Calculated properties

PBE gives monoclinic Ni₂Pt₂GeSi₃ (Pm) (at p = 7.5 GPa) a density of states within about 0.4 eV of the Fermi level of 0.283 states/eV per atom.
PBE predicts that orthorhombic InLi₃O₂ (Cmme) has a density of states within about 0.4 eV of the Fermi level of 0.140 states/eV per atom.
PBE gives tetragonal HfTa₃O₈ (P4/mmm) (remark: doubtful) a density of states within about 0.4 eV of the Fermi level of 0.748 states/eV per atom.
r2SCAN gives monoclinic HfZr₅N₆ (C2/m) a density of states within about 0.4 eV of the Fermi level of 0.309 states/eV per atom.
LDA gives monoclinic Au₂CuSn₃ (Cm) ((010) biaxial strain, ε∥ = -3%, ε⊥ = 0) (remark: doubtful) a density of states within about 0.4 eV of the Fermi level of 0.349 states/eV per atom.
r2SCAN predicts that trigonal Pd₄Cu₅Sn₃ (P3m1) (at the lattice parameters of Ni₄Cu₅Sn₃) has a density of states within about 0.4 eV of the Fermi level of 0.290 states/eV per atom.
PBEsol gives MoFe2Al (I4/mmm) (+0.75% biaxial strain in the (001) plane) a density of states within about 0.4 eV of the Fermi level of 0.690 states/eV per atom, a largest spin moment on one atom of 1.029 μB, an energy relative to the unstrained cell of 1.393 meV/atom and a mean in-plane stress, positive in tension of 2.815 GPa.
r2SCAN gives tetragonal MnCuAlSn (P4mm) a density of states within about 0.4 eV of the Fermi level of 0.339 states/eV per atom and a largest spin moment on one atom of 3.146 μB.
optB88-vdW predicts that monoclinic YInGaSb₃ (C2/m) has a density of states within about 0.4 eV of the Fermi level of 0.510 states/eV per atom.
PBE predicts that monoclinic TaNb₂CN₂ (C2/m) (at p = 4 GPa) has a density of states within about 0.4 eV of the Fermi level of 0.423 states/eV per atom.
PW91 gives B1 indium(III) nitride a density of states within about 0.4 eV of the Fermi level of 0.043 states/eV per atom.
PBE gives pyrite cobalt disulfide (in the ferromagnetic phase) a density of states within about 0.4 eV of the Fermi level of 0.555 states/eV per atom, a spin polarisation near the Fermi level of 28.92 % and a largest spin moment on one atom of 0.749 μB. When CoS2 (Pa-3) is measured, the ordered moment is 0.85 μB (for Co, neutron diffraction).
RPBE predicts that orthorhombic SnGeSi (Pmm2) (-0.75% strain applied along the [001] axis) has a density of states within about 0.4 eV of the Fermi level of 0.090 states/eV per atom.
PBE gives NbSiC2 (P3m1) a density of states within about 0.4 eV of the Fermi level of 0.415 states/eV per atom.
r2SCAN gives ZrW5N6 (P-31m) (-1% uniaxial strain along [1-100]) a density of states within about 0.4 eV of the Fermi level of 0.419 states/eV per atom.
r2SCAN predicts that orthorhombic Co₂Ni₃Si₁₀ (Immm) ((001) biaxial strain, ε∥ = +2%, ε⊥ = 0) has a density of states within about 0.4 eV of the Fermi level of 0.170 states/eV per atom.
r2SCAN predicts that HfZrTi2Se8 (Pmm2) (remark: doubtful: the average over energy may be far from the value at the Fermi level itself, and can even change the other way) has a density of states within about 0.4 eV of the Fermi level of 0.246 states/eV per atom.
optB88-vdW gives hexagonal Mg₁₄AgSb (P6̄m2) a density of states within about 0.4 eV of the Fermi level of 0.385 states/eV per atom.
PBEsol predicts that monoclinic WGeSi (C2/m) ((010) in-plane biaxial strain of -2.4%) has a density of states within about 0.4 eV of the Fermi level of 0.170 states/eV per atom, an energy relative to the unstrained cell of 25.52 meV/atom and a mean in-plane stress, positive in tension of -12.41 GPa.
TPSS gives antiperovskite Mn₃ZnC (in the ferromagnetic phase) a density of states within about 0.4 eV of the Fermi level of 0.686 states/eV per atom, a spin polarisation near the Fermi level of -35.98 % and a largest spin moment on one atom of 2.423 μB. Experiment gives Mn3ZnC (cubic, Pm-3m) an ordered moment of 1.6 μB (for Mn, ferromagnetic cubic phase, between 233 K and 380 K).
GFN1-xTB (tight binding) predicts that orthorhombic TiMoS₅ (Pmn2₁) (at p = 3 GPa) has a density of states within about 0.4 eV of the Fermi level of 0.754 states/eV per atom.
WC predicts that trigonal RuCu₉Al₂ (P3̄m1) (at p = 10 GPa) has a density of states within about 0.4 eV of the Fermi level of 0.458 states/eV per atom.
AM05 gives hexagonal Zr₁₀Al₃Sb₃ (P6̄2m) ((0001) in-plane biaxial strain of -2.4%) a density of states within about 0.4 eV of the Fermi level of 0.654 states/eV per atom.
rev-vdW-DF2 predicts that Ga3B3N4As2 (P3m1) has a density of states within about 0.4 eV of the Fermi level of 0.268 states/eV per atom.
r2SCAN predicts that orthorhombic TaRuO₄ (Pmmm) (remark: doubtful: the average over energy may be far from the value at the Fermi level itself, and can even change the other way) has a density of states within about 0.4 eV of the Fermi level of 0.530 states/eV per atom.
rev-vdW-DF2 predicts that orthorhombic TaNbW₂Se₈ (Pmm2) ((010) in-plane biaxial strain of +0.8%) has a density of states within about 0.4 eV of the Fermi level of 0.378 states/eV per atom, an energy relative to the unstrained cell of 1.627 meV/atom and a mean in-plane stress, positive in tension of 1.635 GPa.
GFN1-xTB (tight binding) predicts that monoclinic TiMo₂SnSe₈ (C2/m) (-1% strain applied along the [001] axis) (remark: doubtful: it relaxed to a cell whose proportions differ from the given one's by over 8%) has a density of states within about 0.4 eV of the Fermi level of 0.839 states/eV per atom, an energy relative to the unstrained cell of 0.262 meV/atom and a uniaxial stress, positive in tension of -0.434 GPa.
TPSS predicts that monoclinic WMoN₂ (Cc) ((010) in-plane biaxial strain of +1%) has a density of states within about 0.4 eV of the Fermi level of 0.353 states/eV per atom.
PBEsol predicts that trigonal HfTi₄S₃Se₇ (P3m1) ((0001) in-plane biaxial strain of -2.4%) has a density of states within about 0.4 eV of the Fermi level of 0.273 states/eV per atom.
r2SCAN predicts that orthorhombic Ti₂TaRh₆Pt₃ (Pmm2) has a density of states within about 0.4 eV of the Fermi level of 0.569 states/eV per atom.
PBE+D3 gives Ge8Si7C (Cm) a density of states within about 0.4 eV of the Fermi level of 0.077 states/eV per atom.
PBE gives MnFeNi2P2 (Pmn21) (-2% uniaxial strain along [100]) a density of states within about 0.4 eV of the Fermi level of 0.697 states/eV per atom, a spin polarisation near the Fermi level of -53.48 %, a largest spin moment on one atom of 2.119 μB, an energy relative to the unstrained cell of 2.443 meV/atom and a uniaxial stress, positive in tension of -3.291 GPa.